Formula & Space group & Theory & Remark & Highest phonon wavenumber at q = 0 (without LO–TO splitting) [cm-1] & measured \\
\hline
tetragonal tantala & I-4 & r2SCAN & without LO-TO splitting & 1021 & - \\
cubic PtSSi & P2$_1$3 & r2SCAN & without LO-TO splitting & 443 & - \\
CsBiBr4 & P4/nbm & r2SCAN+rVV10 & without LO-TO splitting & 152 & - \\
monoclinic Be$_2$O$_5$Sb$_2$ & C2/c & r2SCAN & without LO-TO splitting & 950 & - \\
RaCO3 & R3m & r2SCAN & without LO-TO splitting & 1408 & - \\
orthorhombic potassium tetrafluoroindate & Cmc2$_1$ & r2SCAN & without LO-TO splitting & 549 & - \\
cubic O$_6$Pb$_2$TeZn & Fm-3m & r2SCAN & without LO-TO splitting & 743 & - \\
Lu2(CN2)Cl4 & C2/m & r2SCAN+D4 & without LO-TO splitting & 2079 & - \\
3R-zirconium dichloride & R3m & r2SCAN+D4 & without LO-TO splitting & 342 & - \\
CuAu-ordered Ga$_{0.5}$Al$_{0.5}$As & P-4m2 & r2SCAN+rVV10 & without LO-TO splitting & 378 & - \\
trigonal AsCaHZn & P3m1 & r2SCAN & without LO-TO splitting & 1319 & - \\
orthorhombic NaRbTe$_3$Ti & Cmcm & r2SCAN+rVV10 & without LO-TO splitting & 314 & - \\
rhombohedral lead hafnate & R3m & r2SCAN & without LO-TO splitting & 572 & - \\
orthorhombic cesium tetrafluoroberyllate & Pnma & r2SCAN & without LO-TO splitting & 841 & - \\
rhombohedral CdO$_6$Pb$_2$Te & R-3 & r2SCAN & without LO-TO splitting & 701 & - \\
monoclinic O$_4$SeTe & P2$_1$ & r2SCAN+rVV10 & without LO-TO splitting & 924 & - \\
tetragonal cadmium diarsenide & I4$_1$22 & r2SCAN+rVV10 & without LO-TO splitting & 258 & - \\
orthorhombic Hf$_2$N$_3$Na & Immm & PBEsol & without LO-TO splitting & 630 & - \\
hexagonal Cl$_{13}$Li$_4$Na$_3$Zn$_3$ & P6$_3$ & r2SCAN & without LO-TO splitting & 429 & - \\
monoclinic strontium sulfate & P2$_1$/c & r2SCAN+rVV10 & without LO-TO splitting & 1174 & SrSO4 (Pnma): highest zone-centre phonon = 1190 cm⁻¹ (295 K, Raman spectroscopy) \\
tetragonal neodymium dititanate & I-42d & r2SCAN & without LO-TO splitting & 749 & - \\
monoclinic B$_2$Na$_3$O$_6$Y & P2$_1$/c & r2SCAN & without LO-TO splitting & 1387 & - \\
orthorhombic barium magnesium fluoride & Cmc2$_1$ & r2SCAN+rVV10 & without LO-TO splitting & 531 & - \\
sulvanite-type Cu3TaSe4 & P-43m & r2SCAN & without LO-TO splitting & 279 & - \\
2H-cadmium iodide & P-3m1 & r2SCAN & without LO-TO splitting & 134 & - \\
monoclinic HgPtS$_2$ & C2/m & r2SCAN+rVV10 & without LO-TO splitting & 368 & - \\
Mg2PbP2 & P-3m1 & r2SCAN+rVV10 & without LO-TO splitting & 321 & - \\
CsClF & I4/mmm & r2SCAN & without LO-TO splitting & 410 & - \\
cubic BKMgO$_3$ & P2$_1$3 & r2SCAN & without LO-TO splitting & 1335 & - \\
Te3SeO8 & P21 & r2SCAN+rVV10 & without LO-TO splitting & 889 & - \\
tetragonal Al$_2$BeS$_4$ & I-4 & HSE06 & without LO-TO splitting & 552 & - \\
SrLuCuTe3 & Cmcm & r2SCAN & without LO-TO splitting & 152 & - \\